At the PBEsol level, rutile WO2 (space group P42/mnm) (+2.4% biaxial strain in the (001) plane) shows an average volume per atom of 11 Å³/atom. Measurements on unstrained WO2 (P21/c) find a volume of 11.09 Å³/atom (diffraction). According to PBEsol, monoclinic GaAl6 (space group C2/m, monoclinic) has an average volume per atom of 16 Å³/atom. According to PBE, monoclinic SnSi5C6 (space group Pm, monoclinic) has an average volume per atom of 11 Å³/atom. According to PET-OMat-S (machine-learned potential), tetragonal Hf4CP4 (space group I4/mmm, tetragonal) (-3.6% biaxial strain in the (001) plane) has an average volume per atom of 23 Å³/atom. According to r2SCAN, tetragonal Ba3Zr2Te7 (space group I4/mmm, tetragonal) has an average volume per atom of 38 Å³/atom. At the PBEsol level, famatinite Cu3SbS4 (space group I-42m) (+0.75% biaxial strain in the (001) plane) shows an average volume per atom of 19 Å³/atom. Experiment gives unstrained Cu3SbS4 (I-42m) a volume of 19.55 Å³/atom (diffraction). According to PET-OMAD-S (machine-learned potential), monoclinic GeSi5N8 (space group Pm, monoclinic) (-1.5% uniaxial strain along [010]) has an average volume per atom of 11 Å³/atom. According to PBE, Ho2CoGeSi3 (space group Cmcm) has an average volume per atom of 19 Å³/atom.